At the HSE06@PBE level, HfZr3S7Se (space group P3m1) (at a pressure of 4.5 GPa) shows a computed minimum vertical band gap of 2.028 eV.
At the SevenNet-l3i5 (machine-learned potential) level, Ag2CuSb (space group Pmm2) (remark: without LO-TO splitting) shows a highest phonon wavenumber at q = 0 (without LO–TO splitting) of 138 1/cm.
At the PET-MAD-S 1.6 (machine-learned potential) level, Hf2Ti2Si3Ge (space group Pm) ([001], [010] shear strain component = +1.8%) shows a total energy per atom referenced to zero strain of 1.971 meV per atom and a shear stress of 2.229 GPa.
At the PBE level, Fe3PtNi3 (space group R3m) (ε_biax = +1.2% in the (0001) plane) shows an ε_⊥ (normal to the (0001) plane) of -0.935 %.
At the GFN1-xTB (tight binding) level, GeSi9 (space group I-4) (remark: without LO-TO splitting) shows a highest phonon wavenumber at q = 0 (without LO–TO splitting) of 441 1/cm.
At the PBE level, Lu4S5O (space group Cm) shows a volume of 21.0 A^3/atom.
According to PBEsol, GaBP2 (space group R3m) (under uniaxial strain of +0.5% in the [0001] direction) has a volume of 15.7 A^3/atom.
According to PBEsol, Ca2Mn2N (space group P4/mmm) (+1% biaxial (001) strain at constant perpendicular cell length) (remark: doubtful: differences from other cells or methods may come from unequal k-meshes, smearings or other settings) has a maximum local spin moment of 3.884 μ_B.
According to PBE, LaAgOS (space group P3m1) (ε_biax = +1.6% in the (0001) plane) has a unit-cell parameter a of 4.263 Å, a cell parameter along the c axis of 5.833 Å, a D_calc of 5.332 g/cm3, a mean NN distance of 2.462 Å, a min. O–1NN distance of 2.462 Å and a longest center-to-vertex distance in the O coordination polyhedron of 2.462 Å. As measured, unstrained LaAgOS (P4/nmm) has a density of 6.3 g/cm³ (directly measured, not from X-ray cell, measured density).
According to PBE, Ni4B3 (space group C2/c) (+2% biaxial strain in the (100) plane) has a unit-cell parameter a of 6.278 Å, a lattice constant b of 4.993 Å, a cell parameter along the c axis of 8.004 Å, a D_calc of 7.226 g/cm3, a mean NN distance of 2.002 Å and a min. B–1NN distance of 1.878 Å. Experiment gives Ni4B3 (C2/c) a = 6.428, b = 4.88, c = 7.819 Å (crystal structure refinement, on the paper's own axes). Experiment gives unstrained Ni4B3 (monoclinic, C2/c) a density of 7.43 g/cm³ (theoretical density from lattice).
According to PBE, TiPd3 (space group Pm-3m) (on the lattice of TiRh3) has a Fermi-surface average of v_F of 2.694 10⁵ m/s.
According to GW (G0W0 from PBE), LuTaO4 (space group P-4m2) (at 4.5 GPa) (remark: doubtful: the step to a band edge, which was taken from another method's bands, may not hold here) has a computed minimum vertical band gap of 2.438 eV.
According to PET-OMAD-S (machine-learned potential), hcp Mg (space group P63/mmc) has a frequency of the lowest Γ-point optical mode (negative values denote imaginary frequencies) of 127.1 1/cm.
At the revTPSS level, HfWTi2Si4 (space group Pm) shows a D(E) averaged from about 0.2 eV below to about 0.2 eV above E_F of 0.543 states/eV per atom.
At the PBE level, PbReSe4 (space group P3m1) (at a pressure of 0.5 GPa) shows a computed band gap of 0.00 eV.
According to PBEsol, Ag3Sb (space group P-6m2) has a volume of 19.2 A^3/atom. In experiments on Ag3Sb (Pmm2), the volume is 18.69 Å³/atom (diffraction).
According to PBE, YGaAlN3 (space group P21) has a hole eff. mass (directional harmonic avg.) of 1.360 mₑ.
According to HSE06@PBE, GaAl2AsSb2 (space group Cm) has a computed band gap of 1.39 eV.
At the PBEsol level, In6P3As2Sb (space group P3m1) (ε_biax = -1% in the (0001) plane) shows a volume of 27.4 A^3/atom.
At the PBEsol level, ScAl3N4 (space group P3m1) shows a volume of 11.4 A^3/atom.
At the PBE level, CeOTe (space group P3m1) (+1.6% biaxial strain in the (11-20) plane) shows a volume of 26.0 A^3/atom.
According to r2SCAN, RuCo11 (space group Pmm2) (ε_biax = -1% in the (001) plane) has a D(E) averaged from about 0.4 eV below to about 0.4 eV above E_F of 0.871 states/eV per atom, an electron spin polarization in an energy window around E_F of -59.70 % and a maximum local spin moment of 1.955 μ_B.
At the PBE+rVV10L level, Mn3RhN (space group Pm-3m) (at 6 GPa) shows a frequency of the lowest Γ-point optical mode (negative values denote imaginary frequencies) of -123.0 1/cm.
According to PBE, TiNbCo4 (space group F-43m) has a D(E) averaged from about 0.2 eV below to about 0.2 eV above E_F of 1.468 states/eV per atom, an electron spin polarization in an energy window around E_F of -10.73 % and a maximum local spin moment of 0.399 μ_B.
According to PET-OMat-S (machine-learned potential), PtAl3 (space group R-3m) has an enthalpy of formation of -0.41 eV atom⁻¹.
At the PBEsol level, rhombohedral BiAlO3 (space group R3c) (+2.4% uniaxial strain along [0001]) (remark: doubtful) shows a longest center-to-vertex distance in the O coordination polyhedron of 1.991 Å.
According to PBEsol, Ge4Si3C3 (space group R3m) (at a pressure of 1.5 GPa) has a volume of 15.6 A^3/atom.
According to MACE-MPA-0 (machine-learned potential), NbTi3C4 (space group R-3m) has a G_VRH of 196.9 GPa, an aggregate Young's modulus Y (VRH) of 478.6 GPa, an elastic stiffness c11 of 530.5 GPa, an elastic stiffness c12 of 143.6 GPa, an elastic stiffness c13 of 166.6 GPa and an elastic stiffness c33 of 510.3 GPa. In the lab, Ti0.75Nb0.25C (alloy, Fm-3m) shows a Young's modulus of 497 GPa (nanoindentation).
At the BLYP level, wilkmanite (Ni3Se4) (ε_biax = +1.5% in the (010) plane) shows a computed band gap of 0.00 eV. In experiments on unstrained Ni3Se4 (C2/m), the band gap is 0 eV (metallic, no gap).
At the PBEsol level, Zn5S2Se2Te (space group I-4m2) shows a computed band gap of 1.09 eV.
At the PET-OMat-S (machine-learned potential) level, Y3Sc2GaN6 (space group P3m1) shows a frequency of the lowest Γ-point optical mode (negative values denote imaginary frequencies) of 53.64 1/cm.
According to LDA, MgCd4Se2Te3 (space group I-4m2) (-0.75% uniaxial strain along [110]) has a hole eff. mass (directional harmonic avg.) of 0.193 mₑ, a total energy per atom referenced to zero strain of 0.149 meV per atom and a uniaxial stress (tension positive) of -0.205 GPa.